DFT results

At the MACE-MPA-0 (machine-learned potential) level, InCu7O4 (space group C2/m) (remark: without LO-TO splitting) shows a highest phonon wavenumber at q = 0 (without LO–TO splitting) of 627 cm-1.
According to DFT-PBE, WTiCSi (space group R3m, no. 160) has a N(E) within ~0.2 eV of EF of 0.736 states/eV per atom and a Fermi velocity averaged over the Fermi surface of 3.836 10⁵ m/s.
At the DFT-r2SCAN level, ordered SnS0.5Te0.5 (space group P4/mmm, no. 123) shows a density ρ of 5.730 g cm⁻³, a mean NN distance of 3.063 Å, a cell parameter a of 4.331 Å, a unit-cell parameter c of 6.134 Å and a mean bond length between the Sn site and its 6 nearest neighbours of 3.064 Å.
At the DFT-r2SCAN level, BaGd (space group Pm-3m, no. 221) (+1% equibiaxial strain in (001)) shows a magnetic moment of 4.0 μB/atom.
According to DFT-PBE, TiCl4 (tetrachlorotitanium) (space group P2/c, no. 13) (remark: doubtful) has an orientationally averaged effective hole mass (harmonic average) of 1.288 m₀.
At the MACE-MPA-0+D3(BJ) (machine-learned potential) level, ordered Hf0.75Zr0.25O2 (space group Pmm2, no. 25) shows an average volume per atom of 11 Å^3/atom.
According to GW (G₀W₀@PBE), cubic barium metatitanate (space group Pm-3m, no. 221) ([111] axis strained uniaxially by -3%) has a theoretical Eg of 3.0 eV. Experiment gives unstrained BaTiO3 (Pm-3m) a band gap of 3.41 eV (thermal gap from high-temperature equilibrium conductivity (above 600 C), conductivity minimum vs PO2).
At the RPBE level, TaRuCu2 (space group P4/mmm, no. 123) shows a N(E) within ~0.2 eV of EF of 0.664 states/eV per atom and a Fermi velocity averaged over the Fermi surface of 3.387 10⁵ m/s.
At the DFT-PBEsol level, tetrataenite (FeNi) (+2% equibiaxial strain in (001)) shows an average volume per atom of 11 Å^3/atom. As measured, unstrained FeNi (P4/mmm) has a volume of 11.49 Å³/atom (diffraction).
According to DFT-PBE, MgSb2O6 (magnesium antimonate) (space group P4_2/mnm, no. 136) ((001) plane strained biaxially by +3%, remaining dimensions unchanged) (remark: without LO-TO splitting) has a highest phonon wavenumber at q = 0 (without LO–TO splitting) of 680 cm-1.
According to MACE-MPA-0 (machine-learned potential), AuAgCd2 (space group Fm-3m) has a min. optical phonon freq. at Γ (imag. as negative) of 74.29 cm-1.
At the DFT-PBEsol level, zinc blende gallium monoarsenide (+1.5% equibiaxial strain in (001)) shows a density ρ of 5.212 g cm⁻³, a mean NN distance of 2.465 Å, a d_min(As–first shell) of 2.465 Å, a distance from arsenic to the furthest atom in its first coordination sphere of 2.465 Å and a strain along the (001) plane normal of -1.360 %. In the lab, unstrained GaAs (F-43m) shows a density of 5.32 g/cm³ (semi-insulating).
At the SevenNet-l3i5 (machine-learned potential) level, ZnSc2Se2Te2 (space group C2, no. 5) shows a bulk modulus B of 24 GPa.
At the DFT-r2SCAN level, Mn3Ni6InGa2 (space group P-3m1, no. 164) (+2.4% equibiaxial strain in (0001)) shows a theoretical Eg of 0.0 eV.
At the PET-OMat-S (machine-learned potential) level, V6AlSiC4 (space group P-6m2, no. 187) shows a min. optical phonon freq. at Γ (imag. as negative) of 87.66 cm-1.
According to DFT-PBEsol, TiGeO4 (space group Cmmm, no. 65) (-0.5% equibiaxial strain in (010)) has an E(ε) − E(0) of 1.189 meV per atom and a half-trace of the in-plane stress tensor (compression negative) of -3.338 GPa.